| Compound | Symmetry | Case | Theory | Remark | Result | measured |
|---|---|---|---|---|---|---|
| tetragonal cobalt disilicide | I4/mcm, No. 140 | - | revTPSS | - | average DOS within approximately ±0.2 eV of the Fermi level 0.344 states/eV per atom | - |
| TiTa2NiAl8 | Pmm2 | - | DFT-PBEsol | - | mean atomic volume 15.1 A^3/atom | - |
| monoclinic K<sub>2</sub>Fe<sub>2</sub>AlGaH<sub>12</sub> | C2, No. 5 | +3% equibiaxial strain in (001) | DFT-r2SCAN | - | CBM effective mass 1.36 m0 | - |
| tetragonal In<sub>7</sub>GaSb<sub>8</sub> | P-4m2, No. 115 | +0.8% [110] uniaxial strain | DFT (LDA) | - | mean atomic volume 33.1 A^3/atom | - |
| trigonal CsGeO<sub>6</sub>Cl | P312, No. 149 | -0.8% [11-20] uniaxial strain | DFT-r2SCAN | - | CBM effective mass 0.76 m0 | - |
| monoclinic VMo<sub>2</sub>Mn<sub>6</sub>Si<sub>3</sub> | C2/m, No. 12 | - | DFT-HSE06 | - | mean atomic volume 11.4 A^3/atom | - |
| Cd3In | Pm-3m | +0.8% biaxial strain in the (001) plane | DFT-r2SCAN | without LO-TO splitting | maximum zone-center phonon frequency (no LO-TO splitting) 117 1/cm | - |
| tetragonal Fe<sub>4</sub>Co<sub>3</sub>Pt | I4/mmm, No. 139 | - | BEEF-vdW | - | theoretical electronic band gap 0.00 eV | - |
| Rb3TaTe4 | I-43m | +2.4% biaxial strain in the (001) plane | DFT-r2SCAN | - | reciprocal of the direction-averaged inverse hole effective mass 0.906 m0; strain energy 4.200 meV per atom; mean in-plane stress (negative in compression) 0.630 GPa | - |
| tetragonal lithium disulfide | I4/mmm, No. 139 | - | DFT (LDA) | - | mean atomic volume 20.0 A^3/atom | - |
| triclinic C<sub>8</sub>H<sub>12</sub>O<sub>4</sub> | P-1, No. 2 | - | r2SCAN+D3(BJ)-ATM | - | mean atomic volume 8.0 A^3/atom | volume = 8.54 Å³/atom (298 K, diffraction) |
| rutile lead dioxide | - | - | DFT-PBEsol | - | mean atomic volume 14.2 A^3/atom | volume = 13.88 Å³/atom (diffraction) |